Simulation summary

We ran revTPSS on monoclinic W$_{3}$Hf$_{2}$Si$_{10}$ in C2/m (remark: doubtful: it includes the strain energy of another functional's geometry) and found that its formation energy is -0.5 eV per atom.
When hexagonal Hf$_{3}$Sb$_{2}$S$_{3}$ in P-62m is calculated with PBE, the formation energy is -0.9 eV per atom.
When trigonal W$_{2}$Se$_{3}$Te in P-3m1 (P-3m1 ordering, 24% unlike pairs) is calculated with LDA (remark: doubtful: it includes the strain energy of another functional's geometry), the formation energy is -0.5 eV per atom.
When orthorhombic ScMnGe$_{2}$Si in Cmmm is calculated with PBE, the formation energy is -0.3 eV per atom.
When orthorhombic TiTa$_{2}$NbO$_{8}$ in Cmm2 is calculated with LAK (remark: doubtful: it includes the strain energy of another functional's geometry), the formation energy is -3.1 eV per atom.
We ran PBEsol on tetragonal Sc$_{2}$GaN$_{3}$ in P4/mmm and found that its formation energy is -1.4 eV per atom.
When MgCu3O4 in P-43m is calculated with MACE-MPA-0 (machine-learned potential), the formation energy is -1.1 eV per atom.
When orthorhombic Cu$_{3}$CS in Amm2 is calculated with PET-OMat-S (machine-learned potential), the formation energy is 0.5 eV per atom.
When monoclinic TaGaAs in C2 is calculated with PET-OMat-S (machine-learned potential), the formation energy is -0.2 eV per atom.
When monoclinic HfSnSe$_{4}$ in Cm is calculated with AM05 (remark: doubtful: it includes the strain energy of another functional's geometry), the formation energy is -0.6 eV per atom.
When L10 FePt is calculated with PBEsol, the formation energy is -0.2 eV per atom. When FePt (P4/mmm) is measured, the formation enthalpy is -45.9 kJ/mol (give or take 0.02).
We ran r2SCAN on tetragonal BaPd$_{2}$PAs in P4mm (remark: doubtful: it includes the strain energy of another functional's geometry) and found that its formation energy is -0.9 eV per atom.
We ran LDA on tetragonal Zn$_{4}$SnSiO$_{8}$ in I-4 and found that its formation energy is -2.0 eV per atom.
When monoclinic Sc$_{2}$GeSiO$_{7}$ in Cm is calculated with MACE-MPA-0 (machine-learned potential), the formation energy is -3.0 eV per atom.
When monoclinic KFeSe$_{2}$ in C2/c is calculated with PBE (remark: doubtful: it includes the strain energy of another functional's geometry), the formation energy is -0.7 eV per atom.
We ran SevenNet-l3i5 (machine-learned potential) on CrMn2GaN in P42/mmc and found that its formation energy is -0.4 eV per atom.
When tetragonal SrCaCu$_{2}$Se$_{4}$ in P4/mmm is calculated with PBEsol (remark: doubtful: it includes the strain energy of another functional's geometry), the formation energy is -0.9 eV per atom.
When cubic Pr$_{2}$ZnTiO$_{6}$ in Fm-3m is calculated with PBEsol, the formation energy is -2.8 eV per atom.
When hexagonal NbSiC$_{2}$ in P6$_{3}$mc is calculated with PBE, the formation energy is 0.1 eV per atom.
We ran PBEsol on monoclinic VCuI$_{2}$F in C2/m and found that its formation energy is -0.8 eV per atom.
We ran r2SCAN+D4 on beta-HgS in F-43m (remark: doubtful: it includes the strain energy of another functional's geometry) and found that its formation energy is -0.2 eV per atom. As measured, HgS (F-43m) has a formation enthalpy of -46.7 kJ/mol (298.15 K, critically selected value).
We ran LDA on Pd3ZnO4 in Pm-3n (remark: doubtful: it includes the strain energy of another functional's geometry) and found that its formation energy is -0.9 eV per atom.
When monoclinic TaMo$_{3}$S$_{7}$Te in Cm is calculated with r2SCAN+D3(BJ), the formation energy is -1.0 eV per atom.
We ran PET-MAD-S 1.6 (machine-learned potential) on trigonal InAl$_{3}$B$_{2}$N$_{6}$ in P3m1 and found that its formation energy is -0.9 eV per atom.